First-principles data

PBEsol+D3 gives CO2-III (external pressure of 2 GPa) a computed lowest direct bandgap of 7.008 eV.
PBEsol0 gives PbZn5Se2Te4 (space group P3m1) (on the lattice of HgZn5Se2Te4) a computed lowest direct bandgap of 2.284 eV.
DD-RSH-CAM predicts that Rb2Cu2STe (space group Amm2, no. 38) ([010] axis strained by +3%, remaining dimensions unchanged) has a computed lowest direct bandgap of 3.559 eV.
HSE06 gives RbBaP (space group F-43m) a computed lowest direct bandgap of 1.890 eV and a median energy of optical transitions of 4.333 eV.
HSE06+D3 gives I2Br (space group C2) (+0.5% uniaxial strain along [100]) (remark: doubtful: it relaxed to a cell whose proportions differ from the given one's by over 8%) a computed lowest direct bandgap of 2.531 eV, a directionally averaged hole effective mass (harmonic mean) of 1.172 m₀, an energy relative to the unstrained structure of 0.164 meV/atom and a uniaxial stress (+ tensile, − compressive) of 0.005 GPa.
Measurements on unstrained LaTaN2O (alloy, Imma) find a band gap of 2.0 eV (optical measurement). MS-B86bl predicts that LaTaN2O (space group Fmmm, no. 69) (+1% biaxial strain parallel to (100)) has a computed lowest direct bandgap of 0.890 eV.
TM predicts that Hf3ZrS3Se5 (space group Cm, no. 8) has a computed lowest direct bandgap of 0.653 eV.
vdW-DF3-opt2 gives C7H11NO5 (space group P-1, no. 2) ([010] axis strained by +2%, remaining dimensions unchanged) a computed lowest direct bandgap of 2.754 eV.
GW (G0W0@HSE06) predicts that Ge2Sb4SeTe7 (space group Pm, no. 6) (under +1.12% shear between [010] and [001]) (remark: doubtful) has a computed lowest direct bandgap of 0.487 eV.
r2SCAN+rVV10 gives BaIn2B2O7 (space group Cmcm, no. 63) a computed lowest direct bandgap of 3.555 eV.
HSE06 gives Mg6Cd2Zn4Te3S9 (space group Pm, no. 6) a computed lowest direct bandgap of 1.443 eV and a median energy of optical transitions of 6.730 eV.
HSE06 gives B4N3P (space group Amm2) a computed lowest direct bandgap of 1.449 eV.
r2SCAN gives 2H delafossite AgAlO2 (under +2.4% shear between [11-20] and [1-100]) a computed lowest direct bandgap of 2.977 eV.
HSE06 predicts that Rb4BeAsP (space group R3m, no. 160) (lattice parameters set to Cs4BeAsP values) has a computed lowest direct bandgap of 1.204 eV and a directionally averaged hole effective mass (harmonic mean) of 2.156 m₀.
Measurements on unstrained SrTa2O6 (orthorhombic, Pnma) find a band gap of 4.4 eV. PBEsol predicts that SrTa2O6 (space group P4/mmm) (-1% biaxial strain in the (001) plane) has a computed lowest direct bandgap of 2.649 eV.
HSE06+D3(BJ) gives TiMo3S4Se4 (space group P3m1, no. 156) a computed lowest direct bandgap of 1.356 eV.
Experiment gives unstrained SiO2 (P42/mnm) an optical gap of 8.75 eV (single crystal, 290 K, optical absorption threshold). HSE06 gives SiO2 (space group Cc, no. 9) (+1.5% equibiaxial strain in (001), other strain components zero) a computed lowest direct bandgap of 7.334 eV.
revM06 gives Ge2ZrF8 (space group C2/m, no. 12) a computed lowest direct bandgap of 7.669 eV.
MN12-SX gives K2SrPbSi2O7 (space group P3, no. 143) (lattice parameters set to K2SrPbGe2O7 values) a computed lowest direct bandgap of 4.448 eV and a median energy of optical transitions of 10.38 eV.
vdW-DF-C09 gives LiAgCrO4 (space group I-4, no. 82) a computed lowest direct bandgap of 1.998 eV.
DD-PBE0 predicts that Ba4SbTe2Cl (space group I4/mmm, no. 139) has a computed lowest direct bandgap of 1.359 eV.
sX-LDA gives ordered Sn0.25Si0.25Ge0.5 (space group Pmc2_1, no. 26) (remark: doubtful: the gap is so narrow that the bands may be crossed or inverted) a computed lowest direct bandgap of 0.029 eV.
HSE06+D3 predicts that C10H5Cl2NO2 (space group P-1, no. 2) has a computed lowest direct bandgap of 3.910 eV.
r2SCAN predicts that RbClF (space group I4/mmm, no. 139) has a computed lowest direct bandgap of 3.416 eV.